First-principles data

hexagonal ZnS
functional: DD-RSH-CAM
calculated largest energy gap near the Fermi level: 4.242 eV
calculated highest occupied to lowest unoccupied eigenvalue gap: 4.242 eV
measured: band gap 3.91 eV (2H, 2 K, gap at Gamma)

KSnF₃ [R3̄, No. 148]
functional: PBEsol
calculated largest energy gap near the Fermi level: 3.694 eV
calculated highest occupied to lowest unoccupied eigenvalue gap: 3.694 eV

In₂Al₅AsSb₆ [Imm2, No. 44], neutral In-on-Al antisite (site 2 of 5), supercell size: 28 atoms
functional: DD-r2SCANH
calculated largest energy gap near the Fermi level: 1.309 eV
calculated highest occupied to lowest unoccupied eigenvalue gap: 1.309 eV

orthorhombic CuGeO3 [Pmma], Bi substituting for Ge, 25% Bi
functional: rVV10
remark: not the ground state
calculated largest energy gap near the Fermi level: 0.321 eV
calculated highest occupied to lowest unoccupied eigenvalue gap: 0.000 eV
measured: undoped CuGeO3 (Pmma): optical gap 3.5 eV (roughly, at an unstated temperature, from the absorption edge)

MgMnIn₄S₈ [R3m, No. 160]
functional: HISS
remark: not the ground state
calculated largest energy gap near the Fermi level: 1.630 eV
calculated highest occupied to lowest unoccupied eigenvalue gap: 1.630 eV
largest local magnetic moment (spin contribution): 4.592 μ_B

CsKAs2P [Fmmm], Ge substituting for As, 1 in 12
functional: HSE06
calculated largest energy gap near the Fermi level: 0.337 eV
calculated highest occupied to lowest unoccupied eigenvalue gap: 0.337 eV
total spin moment per cell: 1 μ_B
largest local magnetic moment (spin contribution): 0.165 μ_B

Sn₂As₂Se₅ [P3̄m1, No. 164], Al atom occupying a Sn lattice site, site fraction 1/8
functional: r2SCAN
calculated largest energy gap near the Fermi level: 0.424 eV
calculated highest occupied to lowest unoccupied eigenvalue gap: 0.000 eV

Mg₂Nb₂O₇ [P1̄, No. 2], neutral O vacancy (site 5 of 7), supercell size: 44 atoms
functional: DD-RSH-CAM
calculated largest energy gap near the Fermi level: 3.376 eV
calculated highest occupied to lowest unoccupied eigenvalue gap: 3.258 eV

LiNbO3-type ZnSnO3 [R3c], Mg substituting for Zn, 1 in 8
functional: DD-r2SCANH
calculated largest energy gap near the Fermi level: 4.233 eV
calculated highest occupied to lowest unoccupied eigenvalue gap: 4.233 eV
measured: undoped ZnSnO3 (R3c): band gap 3.4 eV

CsCaI₃ [R3̄c, No. 167], neutral I vacancy, supercell size: 30 atoms
functional: r2SCAN+rVV10
calculated largest energy gap near the Fermi level: 2.846 eV
calculated highest occupied to lowest unoccupied eigenvalue gap: 0.597 eV

In₆GaP₃As₄ [R3m, No. 160]
functional: HSEsol
calculated largest energy gap near the Fermi level: 0.774 eV
calculated highest occupied to lowest unoccupied eigenvalue gap: 0.774 eV

TlCuSe [P4/nmm, No. 129], neutral interstitial F atom, supercell size: 24 atoms
functional: HSE06
calculated largest energy gap near the Fermi level: 0.701 eV
calculated highest occupied to lowest unoccupied eigenvalue gap: 0.000 eV
measured: TlCuSe (P4/nmm): band gap 0.56 eV (polycrystal, doped, Arrhenius fit of Hall carrier density)